monoclinic PbGe2Se3 (space group No. 11), on the lattice of PbSn2Se3 by DFT (PBEsol) -> computed smallest direct gap 0.245 eV
tetragonal germanium(IV) selenide (space group No. 122), +2.4% biaxial strain in the (001) plane, other dimensions held by GW (G0W0@HSE06) -> computed smallest direct gap 3.443 eV; vs experiment: unstrained GeSe2 (P21/c): band gap 2.5 eV (crystalline)
cubic SrHfSn2O6 (space group No. 216) by HSE06 hybrid DFT -> computed smallest direct gap 3.932 eV
hexagonal dipotassium peroxide (space group No. 194) by GLLB-SC -> computed smallest direct gap 5.308 eV
orthorhombic MgCd5S6 (space group No. 21) by DFT (PBEsol) -> computed smallest direct gap 1.357 eV
cubic SrGeCl6 (space group No. 225) by HSE06 hybrid DFT -> computed smallest direct gap 2.996 eV, shear modulus (Hill average) 8.49 GPa, Young's modulus (Hill average) 22.81 GPa, elastic constant C11 59.94 GPa, elastic constant C12 6.30 GPa, elastic constant C44 2.90 GPa
orthorhombic LiCuZnHfS4 (space group No. 16), +1% uniaxial strain along [010] by HSE06 hybrid DFT -> computed smallest direct gap 2.699 eV, hole mass (harmonic mean over directions) 1.371 m_e, energy relative to the unstrained cell 0.187 meV/atom, uniaxial stress, positive in tension 0.351 GPa
hexagonal SrGa2P2 (space group No. 194), on the lattice of SrAl2P2 by SCAN0 -> computed smallest direct gap 1.952 eV, median energy of the optical transitions 5.130 eV
Xe (space group P63/mmc), -2.4% biaxial strain in the (0001) plane by HISS -> computed smallest direct gap 7.835 eV; vs experiment: unstrained Xe (Fm-3m): optical gap 8.37 eV (n=1 exciton in vacuum-ultraviolet absorption)
orthorhombic C2H6Cl5TaTe (space group No. 36), at 3 GPa by RS-DDH -> computed smallest direct gap 3.253 eV
triclinic SnGe2C3Si2 (space group No. 1) by r2SCAN0 -> computed smallest direct gap 1.370 eV
rhombohedral Rb4BeAsP (space group No. 160) by HSE06 hybrid DFT -> computed smallest direct gap 1.582 eV, hole mass (harmonic mean over directions) 1.819 m_e
rhombohedral Sb6WO12 (space group No. 148) by HSE06 hybrid DFT -> computed smallest direct gap 3.710 eV
hexagonal CaPtO3 (space group No. 182) by evGW0@r2SCAN -> computed smallest direct gap 4.936 eV
orthorhombic CsPbBr3 (space group Pnma), -2.4% uniaxial strain along [010], other dimensions held by HSE06 hybrid DFT -> computed smallest direct gap 3.896 eV, median energy of the optical transitions 6.980 eV
Cs2AgRhCl6 (space group Fm-3m) by HSE06 hybrid DFT -> computed smallest direct gap 2.296 eV, median energy of the optical transitions 8.562 eV